Computed values

LiLuPtSn intermetallic (F4̄3m) by DFT (PBEsol) => elastic modulus C44 85.28 GPa, ν_VRH 0.269, polycrystalline longitudinal sound velocity 4.055 km/s, polycrystalline shear wave velocity 2.279 km/s, θ_D from the mean sound velocity 289.5 K
Mg₃Zn₃S₂Se₄ (Cm) by r2SCAN meta-GGA => directionally averaged hole effective mass (harmonic mean) 0.559 m₀
TaNb intermetallic (P2₁/m) by HSEsol => theoretical band-gap energy 0.00 eV
GeS₂-II by MACE-MPA-0 (machine-learned potential) (remark: doubtful: it includes the strain energy of another functional's geometry) => ΔH_f -0.31 eV atom⁻¹ [experiment: GeS2 (phase not stated): formation enthalpy -125.4 kJ/mol (298 K)]
Na₄In₂PSb (Amm2) by optB88-vdW => mean atomic volume 26.8 A^3/atom
Mg₃CdTeS₃ (R3m), +1% [112̄0] uniaxial strain by DFT (PBEsol) => mean atomic volume 25.5 A^3/atom
3R β-CuCNS (R3m) by PET-OMAD-S (machine-learned potential) => mean atomic volume 16.6 A^3/atom [experiment: CuCNS (Pbca): volume 16.53 Å³/atom (diffraction)]
Mg2AlNO2 (Cmc21) by PBE0 => theoretical lowest direct band-gap energy E_dir 5.050 eV
RuCuAl₂ intermetallic (Cmme) by DFT (PBEsol) => softest optical mode frequency at q = 0 (negative if unstable) 116.8 cm^-1
strontium gold silicide Sr₂Au₃Si (Pmm2) by HSE12s+SOC => theoretical band-gap energy 0.00 eV
indium gallium aluminum nitride InGaAl₂N₄ (R3m) by r2SCAN meta-GGA => softest optical mode frequency at q = 0 (negative if unstable) 87.33 cm^-1, average high-frequency dielectric constant 5.333, directionally averaged long-wavelength refractive index 2.309
Mg3Sn2Se5 (R-3m) by HSE06 hybrid DFT => theoretical lowest direct band-gap energy E_dir 1.181 eV, directionally averaged hole effective mass (harmonic mean) 0.307 m₀
RhNi₂Mg₃ intermetallic (P4/mmm) by DFT (PBEsol) => mean atomic volume 14.0 A^3/atom
HgCd₃SSe₃ (Cm) by r2SCAN meta-GGA => electron effective mass m* 0.07 m₀
YAlO₂S (P4mm) by PET-OMAD-S (machine-learned potential) => elastic modulus C44 36.32 GPa, ν_VRH 0.282, polycrystalline longitudinal sound velocity 6.906 km/s, polycrystalline shear wave velocity 3.804 km/s, θ_D from the mean sound velocity 519.0 K
PdNiSn4 (P4/mmm), at 4 GPa by vdW-DF3-opt1 => mean atomic volume 20.4 A^3/atom